DFT results

Fe2Pt5Pd (space group I4/mmm)
functional: PET-OMat-S (machine-learned potential)
remark: not the ground state
shear modulus (Hill average): 79.30 GPa
Young's modulus (Hill average): 209.6 GPa
elastic constant C11: 327.2 GPa
elastic constant C12: 101.3 GPa
elastic constant C13: 159.0 GPa
elastic constant C33: 265.1 GPa

Bi2Se5 (space group C2/m)
functional: HSE06+D3(BJ)
density of states within about 0.2 eV of the Fermi level: 0.033 states/eV per atom

Cu4SrSb2 (space group R-3m), in the SrCu4As2 lattice
functional: WC
density of states within about 0.2 eV of the Fermi level: 0.304 states/eV per atom

WC-type NbN (space group P-6m2), -2% uniaxial strain along [11-20]
functional: hybrid DFT (HSE06)
volume: 11 Å³ per atom
measured: unstrained NbN (P-6m2): volume 10.44 Å³/atom (diffraction)

Zn3Mg3S4Te2 (space group P3m1)
functional: PET-OMat-S (machine-learned potential)
lowest optical phonon at the zone centre (negative if imaginary): 26.46 cm⁻¹
mean lattice thermal conductivity at 300 K: 4.047 W/(m K)
lattice thermal conductivity across the c axis at 300 K: 4.639 W/(m K)
lattice thermal conductivity along the c axis at 300 K: 2.862 W/(m K)
mean lattice thermal conductivity at 300 K with a single isotope of each element: 4.160 W/(m K)

MgSr2Sb2 (space group Cmc2_1)
functional: hybrid DFT (HSE06)
lowest optical phonon at the zone centre (negative if imaginary): 59.87 cm⁻¹

Bi4SeTe5 (space group R-3m), uniaxial [1-100] strain of -1.6%
functional: hybrid DFT (HSE06)
calculated smallest direct gap: 0.732 eV

Cu3TaTi4 (space group P4/mmm)
functional: DFT (r2SCAN)
lowest optical phonon at the zone centre (negative if imaginary): 58.57 cm⁻¹